DFT results

With r²SCAN, we obtain for Ti2Ni in #65 a volume of 14.3 Å³ per atom. Experimentally, Ti2Ni (Fd-3m) has a volume of 15.11 Å³/atom (diffraction).
With r²SCAN, we obtain for CaRu2O6 in #31 a volume of 11.7 Å³ per atom.
With GGA-PBE, we obtain for LiCa4B3N6 in #229 a volume of 12.9 Å³ per atom. Measurements on LiCa4B3N6 (Im-3m) find a volume of 12.86 Å³/atom (diffraction).
With GGA-PBE, we obtain for Ba2TaO3N in P4/nmm a volume of 16.6 Å³ per atom.
With r²SCAN, we obtain for CsRbPd2Cl6 in #225 a volume of 24.7 Å³ per atom.
With r²SCAN, we obtain for hexagonal Co2Ge a volume of 11.5 Å³ per atom.
Calculations on ScBr3 in #15 with r2SCAN+rVV10 yield a volume of 29.6 Å³ per atom.
Calculations on clinohedrite (CaZnSiO4·H2O) with r2SCAN+rVV10 yield a volume of 10.6 Å³ per atom. When it is measured, the volume is 10.78 Å³/atom (diffraction).
Calculations on Ba2PI in R-3m with HSEsol yield a volume of 39.2 Å³ per atom.
Calculations on CaMgC in #129 with r²SCAN yield a volume of 15.6 Å³ per atom.
Calculations on AgAu2I3 in #12 with r2SCAN+rVV10 yield a volume of 31.6 Å³ per atom.
With GGA-PBE, we obtain for Co2Be7Si2 in R3m a volume of 8.8 Å³ per atom.
With r2SCAN+U, we obtain for K3FeO4 in #121 a volume of 18.7 Å³ per atom. Experiment gives K3FeO4 (Pnma) a volume of 17.15 Å³/atom (diffraction).
With r²SCAN, we obtain for CrF4 in #109 a volume of 11.9 Å³ per atom. In the lab, CrF4 (C2/c) shows a volume of 12.42 Å³/atom (diffraction).
With r2SCAN+rVV10, we obtain for CuInP2Se6 in #163 a volume of 23.4 Å³ per atom.
Calculations on YMgAu in #189 with GGA-PBE yield a volume of 22.9 Å³ per atom.
Calculations on Co2O(PO4) in #74 with r2SCAN+U yield a volume of 10.8 Å³ per atom.
Calculations on BaLa3O4N in Cmc21 with GGA-PBE yield a volume of 18.8 Å³ per atom.
With r2SCAN+rVV10, we obtain for SrLaO2I in Cmcm a volume of 23.9 Å³ per atom.
Calculations on Rb3CuC4 in #166 with HSE yield a volume of 27.4 Å³ per atom.
Calculations on Sc2Al3F15 in #187 with r²SCAN yield a volume of 17.9 Å³ per atom.
With HSEsol, we obtain for La2SnTe3 in P42/nmc a volume of 30.7 Å³ per atom.
With r²SCAN, we obtain for LuCoC in #131 a volume of 14.3 Å³ per atom.
With r2SCAN+U, we obtain for Ni3Si8O19 in #1 a volume of 14.4 Å³ per atom.